Calculated properties

With HISS, we obtain for K2TeO3 (space group Cc, monoclinic) a calculated minimum direct band gap of 5.171 eV. With r²SCAN+D4, we obtain for AuNO2F6 (space group P2/m, monoclinic) a calculated minimum direct band gap of 2.445 eV. With LC-ωPBE, we obtain for Ga6NP4As (space group P3m1) a calculated minimum direct band gap of 4.706 eV. In the lab, unstrained SiO2 (P42/mnm) shows an optical gap of 8.75 eV (single crystal, 290 K, optical absorption threshold). Calculations on SiO2 (space group P21/c, monoclinic) (ε_biax = -2.4% in the (001) plane, all other strains zero) with hybrid DFT (HSE06) yield a calculated minimum direct band gap of 7.675 eV.